{"formula": "YCo4Sn", "sg": "Cmmm", "xc": "r²SCAN", "DOS within ~0.4 eV of E_F [states/eV per atom]": 0.775, "near-E_F spin polarization [%]": -43.33, "maximum phonon frequency at Γ (simulation cell) [cm⁻¹]": 295.4, "largest on-site spin moment [μB]": 1.931}
{"formula": "BeZn4S4Se", "sg": "R3m", "xc": "PET-OMAD-S+D3(BJ) (machine-learned potential)", "ΔE_f [eV/atom]": -0.83}
{"formula": "SrGa2Te4", "sg": "Cccm", "measured": "volume = 32.54 Å³/atom (diffraction)", "xc": "PET-OMat-S (machine-learned potential)", "cell volume per atom [Å³ per atom]": 34.3}
{"formula": "Ag2ZnSiS4", "sg": "No. 82", "case": "lattice parameters set to Ag2ZnGeS4 values", "xc": "r²SCAN", "mean NN distance [Å]": 2.288, "mean bond length between the Si site and its 4 nearest neighbours [Å]": 2.150}
{"formula": "Ga4P2AsSb", "sg": "No. 156", "case": "uniaxial strain ε = +1% along [1-100]", "xc": "SG4", "E_strained − E_unstrained [meV atom⁻¹]": 0.418, "uniaxial stress (tension positive) [GPa]": 0.879}
{"formula": "Cs2NaAlCl6", "sg": "No. 225", "xc": "r²SCAN", "cell volume per atom [Å³ per atom]": 27.3}
{"formula": "MgCaS2", "sg": "R-3m", "xc": "r²SCAN+SOC", "ΔE_f [eV/atom]": -2.06}
{"formula": "Cd2Zn4Se3Te3", "sg": "No. 156", "xc": "GGA-PBEsol", "frequency of the lowest Γ-point optical mode (negative values denote imaginary frequencies) [cm⁻¹]": 22.80, "average lattice thermal conductivity at 300 K [W/(m·K)]": 3.891, "in-plane (⊥ c) lattice thermal conductivity at 300 K [W/(m·K)]": 4.355, "average κ_L at 300 K (isotopically pure) [W/(m·K)]": 3.970}
{"formula": "Nb8Cu2AlIn", "sg": "No. 89", "xc": "HSE", "v_L (polycrystal) [km s⁻¹]": 5.791, "v_t (polycrystal) [km s⁻¹]": 3.070, "Debye temperature from elastic constants [K]": 396.2}
{"formula": "Rh3PdGa2", "sg": "No. 164", "xc": "LDA", "remark": "doubtful: it includes the strain energy of another functional's geometry", "ΔE_f [eV/atom]": -0.47}
{"formula": "CaTiF6", "sg": "No. 225", "measured": "CaTiF6 (R-3m): volume = 16.99 Å³/atom (diffraction)", "xc": "r²SCAN+D3(BJ)-ATM", "cell volume per atom [Å³ per atom]": 17.4}
{"formula": "HfPd6Cd", "sg": "P4/mmm", "xc": "r²SCAN+SOC", "DOS within ~0.2 eV of E_F [states/eV per atom]": 0.651}